rigid-ion Morse (force field) predicts that Cu2O (dicopper oxide) [Pn-3m] (uniaxially strained by -1% along [110]) has a volume of 13.0 Å³/atom. In the lab, unstrained Cu2O (Pn-3m) shows a volume of 12.97 Å³/atom (diffraction). DFT (PBEsol) gives ordered In0.8Ga0.2N [Imm2] a volume of 14.6 Å³/atom. DFT (PBEsol) gives fluorite-type Al2Cu [Fm-3m] (-1.5% biaxial strain in the (001) plane) a volume of 15.4 Å³/atom. In the lab, unstrained Al2Cu (I4/mcm) shows a volume of 14.96 Å³/atom (diffraction). DFT (PBE) gives ordered Si0.5Ge0.5 [R-3m] (uniaxially strained by +3% along [11-20]) a volume of 22.5 Å³/atom.